Simulation summary

Within PBEsol, ZrNbO4 in P21 is found to have a volume of 11 Å³ per atom. Within PET-OMat-S (machine-learned potential), rutile RhO<sub>2</sub> (+1.5% uniaxial strain along [110]) is found to have a volume of 11 Å³ per atom. Within LDA, Bi<sub>3</sub>AsSe<sub>3</sub> in R3m, no. 160 is found to have a volume of 29 Å³ per atom. AlGaO<sub>3</sub> in R3c, no. 161 (+0.5% biaxial strain in the (0001) plane) was studied in LDA, where its volume equals 9 Å³ per atom. Within MACE-MPA-0 (machine-learned potential), BiFeSrBaO<sub>6</sub> in F-43m, no. 216 (at 4 GPa) (remark: not the ground state) is found to have a volume of 14 Å³ per atom. Within vdW-DF, CuSr<sub>2</sub>O<sub>4</sub> in I4/mmm, no. 139 is found to have a volume of 14 Å³ per atom. Within LDA, antiperovskite SnCa<sub>3</sub>O is found to have a volume of 21 Å³ per atom. In the lab, SnCa3O (Pm-3m) shows a volume of 22.59 Å³/atom (diffraction). Within PBE, marcasite-type RuTe<sub>2</sub> in Pnnm, no. 58 (+1.2% uniaxial strain along [100]) is found to have a volume of 24 Å³ per atom. When unstrained RuTe2 (Pnnm) is measured, the volume is 22.66 Å³/atom (diffraction). Within AM05, PbGe<sub>2</sub> in P-6m2, no. 187 is found to have a volume of 29 Å³ per atom. Within PBEsol, Co<sub>4</sub>V<sub>4</sub>N in Imm2, no. 44 (-3% uniaxial strain along [010]) is found to have a volume of 11 Å³ per atom. ZnS in P63mc (at 12 GPa) was studied in RPBE, where its volume equals 18 Å³ per atom. Experiment gives ZnS (4-layer polytype, P63mc) at ambient pressure a volume of 19.81 Å³/atom (diffraction). ordered In<sub>0.5</sub>Ga<sub>0.5</sub>As<sub>0.5</sub>Sb<sub>0.5</sub> in Pmm2, no. 25 was studied in PBE, where its volume equals 30 Å³ per atom. Within SevenNet-l3i5 (machine-learned potential), MnBiO<sub>3</sub> in R3c, no. 161 is found to have a volume of 13 Å³ per atom. Within PBEsol, AlGa<sub>2</sub>P<sub>3</sub> in I-4m2, no. 119 is found to have a volume of 20 Å³ per atom. TiSiO<sub>4</sub> in P2, no. 3 (+1.6% uniaxial strain along [010]) was studied in SevenNet-l3i5+D3(BJ) (machine-learned potential), where its volume equals 15 Å³ per atom. Within SevenNet-0 (machine-learned potential), Ag<sub>2</sub>BaSe<sub>2</sub> in I4/mmm, no. 139 (+2% biaxial strain in the (001) plane) is found to have a volume of 26 Å³ per atom. Within PET-OMat-S (machine-learned potential), NaFeO2 in C2/m (remark: doubtful) is found to have a volume of 11 Å³ per atom. Measurements on NaFeO2 (Pna21) find a volume of 13.60 Å³/atom (diffraction). TaSi3C4 in P3m1 (-3% uniaxial strain along [11-20]) was studied in PBE, where its volume equals 11 Å³ per atom. tetragonal WO3 in P4/ncc was studied in r²SCAN, where its volume equals 14 Å³ per atom. Experiment gives it a volume of 13.74 Å³/atom (diffraction). Sn<sub>3</sub>Sb<sub>2</sub>Te<sub>6</sub> in C2/m, no. 12 (+1.5% biaxial strain in the (010) plane) was studied in PBEsol, where its volume equals 33 Å³ per atom. ordered Hf<sub>0.5</sub>Ti<sub>0.5</sub>Si in Pmn2<sub>1</sub>, no. 31 (+1% uniaxial strain along [100]) was studied in SevenNet-0 (machine-learned potential), where its volume equals 16 Å³ per atom. ordered CdS<sub>0.5</sub>Se<sub>0.5</sub> in P3m1, no. 156 (-3.6% biaxial strain in the (0001) plane) was studied in Stillinger-Weber (force field), where its volume equals 25 Å³ per atom. BiSbSTe2 in R3m was studied in PBE+D3(BJ), where its volume equals 30 Å³ per atom. Pr2CuO4 in I4/mmm, no. 139 was studied in PET-OMat-S (machine-learned potential), where its volume equals 14 Å³ per atom. When it is measured, the volume is 13.69 Å³/atom (diffraction). VLi<sub>8</sub>O<sub>6</sub> in R-3, no. 148 (-1% biaxial strain in the (0001) plane) was studied in PBE, where its volume equals 8 Å³ per atom. MgZn2O3 in Cmc21 (Cmc21 order with 33% unlike pairs) was studied in rigid-ion Morse (force field), where its volume equals 12 Å³ per atom. Within PET-OMat-S (machine-learned potential), trigonal Te in P3<sub>1</sub>21, no. 152 (remark: doubtful: it relaxed to a cell whose proportions differ from the given one's by over 8%) is found to have a volume of 35 Å³ per atom. Measurements on it find a volume of 34.00 Å³/atom (diffraction). Sr2Pd2In in C2/c (+1.5% biaxial strain in the (100) plane) was studied in r²SCAN, where its volume equals 26 Å³ per atom. Experimentally, unstrained Sr2Pd2In (C2/c) has a volume of 25.54 Å³/atom (diffraction). SiO<sub>2</sub> in C2, no. 5 was studied in CHGNet 0.3.0+D3(BJ) (machine-learned potential), where its volume equals 17 Å³ per atom. In the lab, SiO2 (P3221) shows a volume of 12.55 Å³/atom (diffraction). Within MACE-MPA-0 (machine-learned potential), TiSiC<sub>2</sub> in Cm, no. 8 (at 3 GPa) is found to have a volume of 12 Å³ per atom. Within spline MEAM (force field), body-centered cubic Ta (at 20 GPa) is found to have a volume of 17 Å³ per atom. Experimentally, Ta (Im-3m) at ambient pressure has a volume of 18.06 Å³/atom (diffraction). Within PBEsol, Bi<sub>7</sub>Pt<sub>4</sub>Sb in R3, no. 146 (+1.6% biaxial strain in the (0001) plane) is found to have a volume of 25 Å³ per atom.